Calculations on PbSi3CGe3 [Pmm2] (-1% biaxial strain in the (100) plane) with PBE yield a density of states within about 0.2 eV of the Fermi energy of 0.217 states/eV per atom.
As measured, MnTe (P63/mmc) has a volume of 25.20 Å³/atom (diffraction). With CHGNet 0.3.0 (machine-learned potential), we obtain for MnTe [Fm-3m, #225] (remark: not the ground state) a cell volume per atom of 23.7 Å³/atom.
With optB88-vdW, we obtain for ZrHfNi4Si4 [Cmmm, #65] a density of states within about 0.2 eV of the Fermi energy of 0.539 states/eV per atom.
Calculations on AlNiFeRu [F-43m, #216] (uniaxial [111] strain of +0.8%) with PBE yield a magnetization M of 1.03 μ_B/atom.
Calculations on MnTb2Sb2 [Cmcm, #63] with PBE yield a cell volume per atom of 25.3 Å³/atom.
Calculations on SeO2 [Pmc2_1, #26] (+2% biaxial (001) strain at constant perpendicular cell length) with PBE+D3(BJ) yield a mean NN distance of 1.705 angstrom, a minimum distance from Se to its nearest neighbors of 1.636 angstrom and a longest Se–X distance (X = first-shell neighbor) of 1.846 angstrom.
Calculations on Ge3SiO8 [P2/m, #10] (biaxially strained by +2% in the (100) plane) with r²SCAN yield an orientationally averaged effective hole mass (harmonic average) of 1.393 m_e, a ΔE vs. the undeformed cell of 10.14 meV per atom and an average in-plane stress (tensile positive) of 9.369 GPa.
Calculations on Sb4S2TeSeI4 [Pm, #6] (shear strain of +2.4% between the [010] and [100] directions) with PBE+D4 yield an average electron effective mass of 0.31 m_e.